DFT results

chalcopyrite MgSiP₂ was studied in HSE06 hybrid DFT, where its theoretical VBM–CBM gap equals 2.0 eV. As measured, it has a band gap of 2.34 eV (chalcopyrite, UV-vis-NIR transmittance).